DFT results

We ran RPBE on zinc-blende gallium phosphide (under 1.5 GPa) and found that its volume is 21.4 Å³/atom. When GaP (F-43m) at ambient pressure is measured, the volume is 20.24 Å³/atom (diffraction).

When rock-salt MgSe (Fm-3m) is calculated with PET-OMat-S+D3(BJ) (machine-learned potential), the volume is 20.0 Å³/atom.

When α-aluminum fluoride (under 2.5 GPa) is calculated with DFT (LDA), the volume is 9.6 Å³/atom. In the lab, AlF3 (R-3c) at ambient pressure shows a volume of 10.92 Å³/atom (diffraction).

When B2 ZnAu is calculated with MS2, the volume is 15.3 Å³/atom. Experimentally, it has a volume of 15.58 Å³/atom (diffraction).

We ran DFT (r2SCAN) on NaNCO (R3m) (+1.5% biaxial strain in the (0001) plane) and found that its volume is 14.1 Å³/atom. As measured, unstrained NaNCO (R3m) has a volume of 13.93 Å³/atom (diffraction).

When WTaSi (P3m1, trigonal) is calculated with DFT (r2SCAN), the volume is 16.6 Å³/atom.

When rock-salt zirconium carbide (under 2 GPa) is calculated with DFT (PBEsol), the volume is 12.6 Å³/atom. In experiments on ZrC (Fm-3m) at ambient pressure, the volume is 12.98 Å³/atom (298 K, diffraction).

When MoRu (R-3m, rhombohedral) is calculated with SevenNet-l3i5 (machine-learned potential), the volume is 14.9 Å³/atom.

We ran DFT (PBEsol) on rock-salt lanthanum monoselenide (Fm-3m, cubic) and found that its volume is 27.3 Å³/atom. As measured, it has a volume of 27.60 Å³/atom (diffraction).

When CuAu-ordered AlGaAs<sub>2</sub> is calculated with rev-vdW-DF2, the volume is 23.3 Å³/atom.

When FeHfSi (Pnma, orthorhombic) is calculated with PET-OMAD-S (machine-learned potential), the volume is 14.1 Å³/atom.

When Sr2NI (R-3m) is calculated with PET-OMAD-S (machine-learned potential), the volume is 26.0 Å³/atom. As measured, it has a volume of 26.69 Å³/atom (150 K, diffraction).

When LiYGe (P6<sub>3</sub>mc, hexagonal) is calculated with DFT (r2SCAN), the volume is 20.0 Å³/atom.

We ran GFN1-xTB (tight binding) on AlIn<sub>3</sub>P<sub>4</sub> (P-4m2, tetragonal) and found that its volume is 25.1 Å³/atom.

When rock-salt CaSe (Fm-3m) (at 6 GPa) is calculated with DFT (r2SCAN), the volume is 23.8 Å³/atom.

We ran DFT (PBEsol) on IrCdSi<sub>3</sub> (I4mm, tetragonal) and found that its volume is 16.2 Å³/atom.